Simulation summary

rev-vdW-DF2 gives monoclinic selenium (P2_1/c, monoclinic) (-0.5% biaxial strain in the (001) plane) an average volume per atom of 29 Å³ per atom. Measurements on unstrained Se (P21/c) find a volume of 30.28 Å³/atom (diffraction). AM05 gives ordered Mg0.25Cd0.75O (P3m1, trigonal) (-0.5% uniaxial strain along [0001]) an average volume per atom of 15 Å³ per atom. MEAM (force field) gives Co3Fe (Cmmm, orthorhombic) (+1.2% biaxial strain in the (001) plane) an average volume per atom of 11 Å³ per atom. PET-MAD-S 1.6 (machine-learned potential) predicts that cubic perovskite cesium calcium fluoride has an average volume per atom of 18 Å³ per atom. DFT-LDA gives A-type yttrium oxide (P-3m1, trigonal) an average volume per atom of 13 Å³ per atom. Experimentally, Y2O3 (Ia-3) has a volume of 14.90 Å³/atom (295 K, diffraction). r2SCAN meta-GGA gives ZnMnC2O6 (R-3, rhombohedral) an average volume per atom of 10 Å³ per atom. optB88-vdW predicts that ordered Cd0.5Hg0.5Se (P3m1, trigonal) (-2.4% uniaxial strain along [1-100]) has an average volume per atom of 30 Å³ per atom. MACE-MPA-0 (machine-learned potential) predicts that K2TeBrF6 (Fm-3m) (at 1 GPa) has an average volume per atom of 22 Å³ per atom. PET-OMAD-S (machine-learned potential) gives YTlS2 (R-3m, rhombohedral) an average volume per atom of 25 Å³ per atom. PET-OMAD-S (machine-learned potential) predicts that ordered Ta0.5Nb0.5N (Pm, monoclinic) (+1% biaxial strain in the (001) plane) has an average volume per atom of 11 Å³ per atom. DFT-LDA gives AlBNSb (P-6m2, hexagonal) an average volume per atom of 19 Å³ per atom. rSCAN gives 3C-silicon carbide (F-43m, cubic) (+2.4% uniaxial strain along [001]) an average volume per atom of 10 Å³ per atom. When unstrained SiC (F-43m) is measured, the volume is 10.35 Å³/atom (diffraction). DFT (PBE) predicts that ZrAl2CaO6 (I-42m, tetragonal) has an average volume per atom of 10 Å³ per atom. DFT (PBE) predicts that ordered Zr0.75Ti0.25N (R-3m, rhombohedral) has an average volume per atom of 12 Å³ per atom. DFT (PBE) gives ZrTaCN (P3m1, trigonal) (+2.4% uniaxial strain along [1-100]) an average volume per atom of 12 Å³ per atom. DFT (PBE) gives ordered W0.5Mo0.5O3 (C2/m, monoclinic) an average volume per atom of 14 Å³ per atom.